Compound & Symmetry & Case & Functional & Enthalpy of formation [eV/atom] & expt. \\
\hline
LaAg₂Sb₂ & Cmcm & - & r2SCAN+rVV10 & -0.65 & - \\
B2 LuMg & Pm-3m & - & DFT (r2SCAN) & -0.04 & - \\
cubic double perovskite strontium aluminum niobate & - & - & DFT (r2SCAN) & -3.29 & - \\
ZrRuSi & P-62m & - & DFT (r2SCAN) & -0.99 & - \\
manganese(II) orthogermanate & Fd-3m & - & r2SCAN+U & -2.00 & - \\
chalcopyrite copper gallium ditelluride & - & - & DFT (r2SCAN) & -0.34 & formation enthalpy -168.2 kJ/mol \\
CsCl-type zirconium cobalt & - & spin-unpolarized & DFT (r2SCAN) & -0.12 & ZrCo (Pm-3m): formation enthalpy -0.371 eV/atom (298 K, direct synthesis calorimetry) \\
Ba2TeBr2 & P-3m1 & - & r2SCAN+rVV10 & -2.35 & - \\
Zn₂Cr₅(PO₄)₆ & P-1 & - & r2SCAN+U & -2.40 & - \\
Sm₃AuO₆ & P-1 & - & r2SCANh & -2.94 & - \\
CuSbS & Pnma & - & r2SCAN+rVV10 & -0.19 & - \\
Ti₄BeN₂ & Cmcm & - & DFT (r2SCAN) & -1.28 & - \\
CuAuTe₂Se₂ & P2₁/m & - & r2SCAN+rVV10 & -0.08 & - \\
Cu₂GaBS₄ & I-4 & - & r2SCAN+rVV10 & -0.58 & - \\
LaSb3S6 & P21/m & - & r2SCAN+rVV10 & -0.87 & - \\
TiNb₃O₆ & R-3 & - & DFT (r2SCAN) & -2.79 & - \\
olivine-type LiMgAsO₄ & - & - & r2SCAN+U & -2.27 & - \\
δ-gallium monoselenide & - & - & r2SCAN+D4 & -0.68 & GaSe (phase not stated): formation enthalpy -146.4 kJ/mol, or -0.7587 eV/atom (298 K) \\
SiSeS & C2/m & - & r2SCAN+rVV10 & -0.61 & - \\
Ga₂TeSe₂ & I4₁md & - & r2SCAN+rVV10 & -0.60 & - \\
TmMn6Al6 & Imm2 & - & DFT (r2SCAN) & -0.31 & - \\
PdNb₂O₆ & C2/c & - & r2SCAN+U & -2.30 & - \\
Ca2LuRuO6 & P21/c & - & DFT (r2SCAN) & -2.74 & - \\
MgZn3S4 & P-43m & - & DFT (r2SCAN) & -1.14 & - \\
Bi₃GaO₆ & Cmc2₁ & - & r2SCANh & -1.40 & - \\
IrAu₇ & Fm-3m & - & DFT (r2SCAN) & 0.18 & - \\
Cs2TiO3 & Cmcm & - & hybrid DFT (HSE06) & -2.43 & - \\
2H-LiNbS₂ & P6₃/mmc & - & r2SCAN+rVV10 & -1.52 & - \\
NpRh₄Zn₃ & P4/mmm & - & DFT (r2SCAN) & -0.56 & - \\
Pd2Te3 & R-3m & - & rev-vdW-DF2 & -0.32 & - \\
Ag₃Al₄ & R-3m & - & r2SCAN+D4 & -0.02 & - \\
SrAu₂O₄ & I4₁/a & - & r2SCAN0 & -1.14 & - \\